Calculated properties

rhombohedral CrMnNaF6 in R3 | PBE | maximum magnetic moment on an individual atom 4.11 Bohr magnetons | μ_0M_s 0.75 T | E(lowest non-FM order) − E(FM) 8 meV per magnetic atom [observed: CrMnNaF6 (phase not stated): saturation moment per atom 0.67 μB (4.2 K)]
tetragonal Pd2USi2 in I4/mmm | r2SCAN | maximum magnetic moment on an individual atom 2.38 Bohr magnetons | μ_0M_s 0.00 T | unsigned degree of spin polarisation at EF 0.0 % | E(lowest non-FM order) − E(FM) -44 meV per magnetic atom [observed: ordered moment 2 μB (ThCr2Si2 type, for U)]
VPO4 in P3121 | r²SCAN+U | maximum magnetic moment on an individual atom 1.49 Bohr magnetons | μ_0M_s 0.28 T | E(lowest non-FM order) − E(FM) 2 meV per magnetic atom [observed: VPO4 (Cmcm): ordered moment 0.8 μB (for V, 2 K, neutron powder diffraction)]
Mn5Co7Si4 in P-43m | PBE | maximum magnetic moment on an individual atom 2.81 Bohr magnetons | μ_0M_s 1.18 T | unsigned degree of spin polarisation at EF 100 % | E(lowest non-FM order) − E(FM) 110 meV per magnetic atom
FeCo5Ge6 in Cmmm | r2SCAN | maximum magnetic moment on an individual atom 2.44 Bohr magnetons | μ_0M_s 0.25 T | unsigned degree of spin polarisation at EF 14 % | E(lowest non-FM order) − E(FM) 18 meV per magnetic atom
monoclinic sodium iron double molybdate in C2/c | r²SCAN+U | maximum magnetic moment on an individual atom 4.02 Bohr magnetons | μ_0M_s 0.00 T | E(lowest non-FM order) − E(FM) -3 meV per magnetic atom
trigonal TiZrAsTe in P3m1 | r2SCAN (remark: the magnetic order is undecided) | maximum magnetic moment on an individual atom 0.83 Bohr magnetons | μ_0M_s 0.17 T | unsigned degree of spin polarisation at EF 33 % | E(lowest non-FM order) − E(FM) -1 meV per magnetic atom
CoBe2Zn2 in I4/mmm | r2SCAN (remark: the magnetic order is undecided) | maximum magnetic moment on an individual atom 0.68 Bohr magnetons | μ_0M_s 0.00 T | unsigned degree of spin polarisation at EF 0.0 % | E(lowest non-FM order) − E(FM) -1 meV per magnetic atom